Calculated properties

| compound | space group | system | functional | remark | result | measured |
|---|---|---|---|---|---|---|
| Cu2ScAlO4 | C2/m, monoclinic | under uniaxial strain of +0.5% in the [010] direction | PET-OMat-S+D3(BJ) (machine-learned potential) | - | volume 11.4 Å³ per atom | - |
| NiMgTi2O6 | R3, rhombohedral | - | rigid-ion Morse (force field) | - | lowest optical phonon at the zone centre (negative if imaginary) 180.4 cm⁻¹ | - |
| Pb2GeSiO8 | Pmmm, orthorhombic | - | DFT-PBEsol | - | formation energy -1.34 eV per atom | - |
| Ruddlesden-Popper Ba2ZrO4 | - | - | DFT-PBE | - | formation energy -3.09 eV per atom | - |
| Hf2CrN3 | C2/m, monoclinic | C2/m configuration | DFT-PBEsol | - | volume 10.4 Å³ per atom | - |
| hafnium oxide | P42/nmc, tetragonal | under uniaxial strain of -2.4% in the [001] direction | DFT-PBEsol | - | calculated band gap 4.44 eV | unstrained HfO2 (P21/c): band gap = 5.9 eV |
| TiRu2Al | P4/mmm, tetragonal | under uniaxial strain of +1% in the [001] direction | SevenNet-0 (machine-learned potential) | - | lowest optical phonon at the zone centre (negative if imaginary) 102.2 cm⁻¹ | - |
| VCuCl2F | C2/m, monoclinic | - | DFT-PBEsol | doubtful: it relaxed to a cell whose proportions differ from the given one's by over 8% | volume 16.9 Å³ per atom | - |
| MoReS4 | P-6m2, hexagonal | pressure: 6 GPa | r²SCAN+rVV10 | - | volume 16.4 Å³ per atom | - |
| AlB7N8 | Fmm2, orthorhombic | pressure: 1 GPa | PBE+D3(BJ) | - | volume 9.2 Å³ per atom | - |
| W3ReS2Se6 | Pm, monoclinic | (001) in-plane biaxial strain of +1.5% | GFN1-xTB (tight binding) | - | volume 18.6 Å³ per atom | - |
| lanthanum aluminate | Imma, orthorhombic | +3.6% (001) biaxial strain, out-of-plane dimension fixed | r²SCAN+D4 | - | mean electron effective mass 0.70 electron masses | - |
| CuAgIn5Sn | P4mm, tetragonal | - | DFT (LDA) | doubtful | density of states within about 0.2 eV of the Fermi level 0.361 states/eV per atom | - |
| MgSnS2 | P4/nmm, tetragonal | - | HSE06@PBE | - | calculated smallest direct gap 1.693 eV | - |
| Sr2ZrHfO6 | P4/mmm, tetragonal | pressure: 8 GPa | DFT (r2SCAN) | doubtful | hole mass (harmonic mean over directions) 1.220 m_e | - |
| SnGe3Si2N8 | Pm | +1.6% uniaxial strain along [010], other dimensions held | SevenNet-0 (machine-learned potential) | - | energy relative to the unstrained cell 3.336 meV/atom; uniaxial stress, positive in tension 5.251 GPa | - |